Simulation summary

W2MoO9 in Cmmm, +2.4% biaxial strain in the (001) plane by PET-OMat-S (machine-learned potential) => energy relative to the unstrained cell 22.69 meV/atom, mean in-plane stress, positive in tension 9.322 GPa
Na3AlCSe in Ima2, +2% biaxial strain in the (001) plane by GGA-PBEsol => computed smallest direct gap 0.878 eV
molybdenum sulfoselenide in No. 187, (0001) biaxial strain, ε = -0.75% by HSE06@PBE => computed band gap 0.88 eV [experiment: MoSeS (P3m1): optical gap 1.78 eV (film, 1 layer, 0 K, photoluminescence of the neutral exciton)]
zinc-blende Si₀.₅Ge₀.₅ by GGA-PBE => shear modulus (Hill average) 55.32 GPa, Young's modulus (Hill average) 133.1 GPa, energy relative to the P3m1 structure 1.02 meV/atom
NiRuFe₂ in No. 166 by GGA-PBEsol => net magnetic moment 1.19 μB per atom
AlSc₅N₆ in No. 8 by GGA-PBEsol => hole mass (harmonic mean over directions) 0.360 m_e, shear modulus (Hill average) 71.96 GPa, Young's modulus (Hill average) 189.7 GPa, Poisson's ratio (Hill average) 0.318, longitudinal speed of sound in a polycrystal 8.567 km/s
rutile SnO2 in P42/mnm by GGA-PBEsol (remark: doubtful) => static dielectric constant 12.3 [experiment: static permittivity 9 (ceramic)]
ordered Ga₀.₅Al₀.₅Sb in No. 115, (001) biaxial strain, ε = -3% by r²SCAN => computed smallest direct gap 0.985 eV
ZnSnO2 in P4mm by PBE+D3(BJ) => volume 16.8 Å³ per atom
ZnO in F-43m by LDA => Poisson's ratio (Hill average) 0.386, longitudinal speed of sound in a polycrystal 6.035 km/s, transverse speed of sound in a polycrystal 2.602 km/s, elastic Debye temperature 389.5 K [experiment: ZnO (P63mc): longitudinal speed of sound 5.96 km/s (Voigt-Reuss-Hill average of measured elastic constants), Debye temperature 416 K; ZnO (hexagonal, P63mc): Poisson's ratio 0.358 (293 K, polycrystal average from single-crystal data); ZnO (zincite, P63mc): transverse speed of sound 2.803 km/s (polycrystal, 298 K, 99% dense, ultrasonic interferometry)]
SmCrGe3 in P63/mmc by GGA-PBEsol => density of states within about 0.2 eV of the Fermi level 2.296 states/eV per atom, spin polarisation near the Fermi level 87.78 %, largest spin moment on one atom 5.364 μB
GeBi3SbS7 in P3m1 by rVV10 => mean electron effective mass 0.23 electron masses